As1 I1 Te2 in Pmma / WC / theoretical band gap 0.00 eV
RuFeIn2 in P4/mmm, at 6 GPa / GGA-PBE / theoretical band gap 0.00 eV
Ti3NbCo8 in P-4m2 / GGA-PBEsol / theoretical band gap 0.00 eV
Al2 Ga1 In1 N12 Sc8 in P1̄, biaxially strained by -4.5% in the (001) plane, cell otherwise fixed / HSE06 / theoretical band gap 1.65 eV
Al3 Ga2 N8 Y3 in Pm, in the In₃Ga₂Al₃N₈ lattice / LDA / theoretical band gap 2.01 eV
Ba2 Ca1 O9 Ti3 in Cmmm / AM05 / theoretical band gap 1.74 eV
Ge1 Si3 in P6̄m2, +1.5% (112̄0) biaxial strain / GW (G0W0 from PBE) / theoretical band gap 0.70 eV
B1 zinc(II) oxide, +1% (001) biaxial strain / HSE06 / theoretical band gap 2.61 eV; vs experiment: unstrained ZnO (wurtzite, P63mc): band gap 3.2 eV
sulphur (S) in P3₁21 / r2SCAN+D3(BJ)-ATM / theoretical band gap 2.20 eV; vs experiment: S (Fddd): band gap 2.65 eV (direct)
AgCuS in Cmcm, +2.4% uniaxial strain along [100], other dimensions held / HSEsol / theoretical band gap 1.26 eV; vs experiment: unstrained AgCuS (room-temperature orthorhombic (beta), Cmc21): band gap 0.9 eV (optical diffuse reflectance)
Mo2 N4 Ta1 W1 in Pmm2 / GGA-PBEsol / theoretical band gap 0.00 eV
high-temperature Ru₂Ge₃, biaxially strained by +1.5% in the (001) plane, cell otherwise fixed / LDA / theoretical band gap 0.29 eV; vs experiment: unstrained Ru2Ge3 (tetragonal (high-temperature), P-4c2): band gap 0.34 eV (high-temperature phase, from resistivity, resistivity vs temperature)
Bi1 Te4 V1 in P2/m, -2.4% (001) biaxial strain / GGA-PBEsol / theoretical band gap 0.00 eV
Mo6 Ti1 in Fmmm, -2.4% (010) biaxial strain / LDA (VWN) / theoretical band gap 0.00 eV
Au1 In2 Sb1 Sn2 in R3m, +2.4% (0001) biaxial strain / GGA-PBEsol / theoretical band gap 0.00 eV
Cd1 Li1 P1 in F4̄3m, in the LiZnP lattice / HSE06@PBE / theoretical band gap 1.69 eV; vs experiment: unstrained Cd1 Li1 P1 (half-Heusler, F-43m): band gap 1.3 eV
Cu1 Zr1 in Pm3̄m, +1% uniaxial deformation along [110], cell otherwise fixed / LAK / theoretical band gap 0.00 eV
CdI2-type tin(IV) selenide / GW (G0W0 from PBEsol) / theoretical band gap 0.77 eV; vs experiment: band gap 1.0 eV (n-type)
Al1 As3 Ga2 in I4̄m2 / HSE06@PBE / theoretical band gap 1.32 eV
cubic RbNiF3 in Pm-3m / LDA+U / theoretical band gap 4.45 eV
S1 Sb1 Te2 Y2 in P3̄m1 / revPBE / theoretical band gap 0.00 eV
Al1 Co1 Pt1 Ti1 in Pmmm, -1.6% (001) biaxial strain / GGA-PBE / theoretical band gap 0.00 eV
Al3 As2 P1 in Cmc2₁, -1.5% strain applied along the [010] axis / rSCAN / theoretical band gap 1.95 eV
Mo1 Si4 Ti2 V1 in Pmm2, +1.5% (010) biaxial strain / GGA-PBE / theoretical band gap 0.00 eV